Calculated properties

Sr2BiNbO6 (I4/m) (at 5 GPa) was studied in mBJ, where its calculated minimum direct band gap equals 2.569 eV.
Within GGA-PBE, rhombohedral CePbAl2O6 (R32) is found to have a calculated minimum direct band gap of 0.415 eV.
In the lab, MgSiN2 (Pna21) shows a smallest direct gap of 6.35 eV (film, optical transmittance). Within WC, orthorhombic MgSiN2 (Pna2_1) is found to have a calculated minimum direct band gap of 4.310 eV.
rhombohedral ZnHfO3 (R3c) was studied in GGA-PBEsol, where its calculated minimum direct band gap equals 3.499 eV.
monoclinic Na2LaYO4 (C2/m) (-3% uniaxial strain along [100]) was studied in r2SCAN meta-GGA, where its calculated minimum direct band gap equals 4.724 eV.
Measurements on ZnS (F-43m) find a band gap of 3.7 eV (295 K, optical transmission). Within r2SCAN meta-GGA, ZnS (P63/mmc) is found to have a calculated minimum direct band gap of 2.376 eV.
monoclinic YScIn2N4 (Cm) was studied in vdW-DF-cx, where its calculated minimum direct band gap equals 1.222 eV.
Within GGA-PBE, tetragonal Mg2ZrTiO6 (P4/mmm) is found to have a calculated minimum direct band gap of 1.093 eV.